DFT results

With r²SCAN+rVV10, we obtain for Zn2HfO4 (Fd-3m) an E_form of -2.43 eV atom⁻¹.
Calculations on Ta2Mo2S7Se (P3m1) with r²SCAN+rVV10 yield an E_form of -0.96 eV atom⁻¹.
Calculations on WC-type molybdenum monocarbide (biaxially strained by -1% in the (0001) plane) with r2SCAN yield a density of states within about 0.2 eV of the Fermi energy of 0.190 states/eV per atom, an average band velocity magnitude at E_F of 5.927 10⁵ m/s, a strain energy of 5.157 meV per atom and an avg. in-plane stress (+ = tension) of -8.302 GPa.
With TM, we obtain for Y2RuPdZn (Imm2) a density of states within about 0.2 eV of the Fermi energy of 0.549 states/eV per atom.
Calculations on Sc2RuAgC (P4/mmm) with LAK yield an E_form of -0.41 eV atom⁻¹.
With PBEsol, we obtain for Hf2CN (Pmma) (in the Nb2CN lattice) an electrical resistivity at 300 K of 18.7 μΩ cm.
Calculations on TiVAs (P4/nmm) with HSE06 yield a cell volume per atom of 15.6 Å³/atom.
With PET-OMat-S (machine-learned potential), we obtain for Rh3Zn2Sb (P-3m1) (remark: without LO-TO splitting) an ω_max(Γ) of 192 cm-1.
Calculations on Ca2Sn3O8 (C2/m) (ε = +2% along [010], all other strain components zero) with r2SCAN (remark: without LO-TO splitting) yield an ω_max(Γ) of 617 cm-1.
With TASK, we obtain for NaCdPO4 (sodium cadmium orthophosphate) (I-4) a calculated direct band gap of 5.932 eV.
With rev-vdW-DF2, we obtain for NiAuSn (I4/mmm) (ε_[100] = -1.5%, uniaxial) a density of states within about 0.2 eV of the Fermi energy of 0.656 states/eV per atom.
With PBEsol, we obtain for Co2PtNiAlSi (I2_12_12_1) (biaxially strained by -1.5% in the (100) plane) a wavenumber of the lowest-lying optical phonon at the Brillouin zone centre (negative if imaginary) of 85.99 cm-1.
Calculations on LaZrNO2 (I2_12_12_1) with HSE06 yield a calculated bandgap energy of 3.31 eV. Experiment gives LaZrNO2 (Pnma) a band gap of 2.8 eV.
Calculations on NbPdAl (I4mm) with SevenNet-l3i5 (machine-learned potential) yield a B_0 of 169 GPa.
Calculations on 2H-NbS2 (P63/mmc) with HSE06+D3(BJ) (remark: without LO-TO splitting) yield an ω_max(Γ) of 440 cm-1. Measurements on NbS2 (3-layer polytype, R3m) find a highest zone-centre phonon of 450 cm⁻¹ (Raman spectroscopy).
Calculations on Nb8TaW3 (C2/m) with PBEsol yield an average distance from W to its 8 nearest neighbors of 2.782 angstrom and an average distance from Ta to its 8 nearest neighbors of 2.801 angstrom.
With PBEsol, we obtain for Ca3S2Se (P-3m1) a hole effective mass (harmonic mean over directions) of 0.469 m_0, a shear modulus (VRH average) of 39.46 GPa, a Young's modulus E in the Hill approximation of 96.59 GPa, a stiffness matrix element C11 of 108.1 GPa and a stiffness matrix element C12 of 29.65 GPa.
Calculations on Pb2HfTiO6 (Imm2) with MS0 yield a hole effective mass (harmonic mean over directions) of 1.216 m_0.
With TM, we obtain for SrIn2Ag3 (P6/mmm) (remark: doubtful: it includes the strain energy of another functional's geometry) an E_form of -0.21 eV atom⁻¹.
Calculations on Ti4N (Cmmm) with LDA yield a cell volume per atom of 13.8 Å³/atom.
With r2SCAN, we obtain for MoCu2Al (P6_3/mmc) a density of states within about 0.2 eV of the Fermi energy of 0.552 states/eV per atom, a spin polarization near the Fermi level of 48.73 % and a highest spin magnetic moment among all atomic sites of 1.120 Bohr magnetons.
With MACE-MPA-0 (machine-learned potential), we obtain for ZrSe2 (zirconium(IV) selenide) (Pbca) a wavenumber of the lowest-lying optical phonon at the Brillouin zone centre (negative if imaginary) of 48.90 cm-1.
With r2SCAN, we obtain for Cu2CdSiSeTe3 (Cm) (remark: doubtful) an electron effective mass of 0.10 m_0.
Calculations on LiTiTe2 (P-3m1) (on the lattice of LiScTe2) with r²SCAN+SOC yield a total magnetic moment per atom of 0.25 Bohr magnetons per atom.